PET-OMAD-S (machine-learned potential) gives HfZr3Si4Se2S2 in I4mm a mean atomic volume of 17.2 A^3/atom. MACE-MPA-0 (machine-learned potential) predicts that CoNiAl5 in Cm has a mean atomic volume of 13.8 A^3/atom. DFT-PBEsol predicts that NaAgCl2 in P4/mmm has a mean atomic volume of 20.9 A^3/atom. PET-OMAD-S (machine-learned potential) gives ScAg2 in I4/mmm a mean atomic volume of 18.0 A^3/atom. SevenNet-0 (machine-learned potential) predicts that NiAl5 in Cmmm has a mean atomic volume of 15.0 A^3/atom. PET-OMat-S (machine-learned potential) predicts that PdPb2 in I4/mcm has a mean atomic volume of 24.5 A^3/atom. Experiment gives PdPb2 (I4/mcm) a volume of 22.95 Å³/atom (diffraction). PET-OMat-S (machine-learned potential) gives zirconium nitride in P63/mmc a mean atomic volume of 12.6 A^3/atom. Experiment gives ZrN (Fm-3m) a volume of 11.99 Å³/atom (diffraction). PBE+D3(BJ) predicts that NbWS3Se in Cm has a mean atomic volume of 18.7 A^3/atom. PET-OMAD-S (machine-learned potential) predicts that PdTe2 in Pa-3 has a mean atomic volume of 23.8 A^3/atom. When PdTe2 (P-3m1) is measured, the volume is 23.90 Å³/atom (113 K, diffraction). DFT-r2SCAN gives VCoSi in F-43m a mean atomic volume of 13.0 A^3/atom. Measurements on VCoSi (Pnma) find a volume of 12.23 Å³/atom (293 K, diffraction). SevenNet-l3i5 (machine-learned potential) gives NdO in Fm-3m a mean atomic volume of 16.1 A^3/atom. MACE-MPA-0+D3(BJ) (machine-learned potential) gives AlBNAs in P-6m2 (remark: doubtful: it relaxed to a cell whose proportions differ from the given one's by over 8%) a mean atomic volume of 13.6 A^3/atom. PET-OMAD-S (machine-learned potential) predicts that cubic palladium diselenide has a mean atomic volume of 19.4 A^3/atom. Experiment gives PdSe2 (Pbca) a volume of 21.20 Å³/atom (diffraction). GFN1-xTB (tight binding) predicts that ordered In0.75Ga0.25N in Pm has a mean atomic volume of 16.1 A^3/atom. SevenNet-l3i5 (machine-learned potential) predicts that ordered In0.5Ga0.25Al0.25N in Cm has a mean atomic volume of 13.5 A^3/atom. PET-OMAD-S+D3(BJ) (machine-learned potential) predicts that Y2Sc4InGaN8 in Pm has a mean atomic volume of 11.6 A^3/atom. DFT-PBEsol predicts that LiScTe2 in R3m has a mean atomic volume of 32.5 A^3/atom. PET-OMat-S+D3(BJ) (machine-learned potential) predicts that ordered InSe0.5S0.5 in P-3m1 has a mean atomic volume of 27.9 A^3/atom. DFT-PBE predicts that ordered PbZr0.5Ti0.5O3 in Amm2 has a mean atomic volume of 14.4 A^3/atom. revPBE predicts that Mg2Cd3ZnO6 in C2/m has a mean atomic volume of 12.0 A^3/atom. DFT-PBE gives HfSnS4 in Imma a mean atomic volume of 24.1 A^3/atom. PBE+D3(BJ) predicts that ordered In0.5Ga0.5S in P-3m1 has a mean atomic volume of 23.8 A^3/atom. PET-OMAD-S (machine-learned potential) gives Pt3Rh5 in I4/mmm a mean atomic volume of 14.0 A^3/atom. rigid-ion Morse (force field) gives GeTiSn2O8 in R3m a mean atomic volume of 25.3 A^3/atom.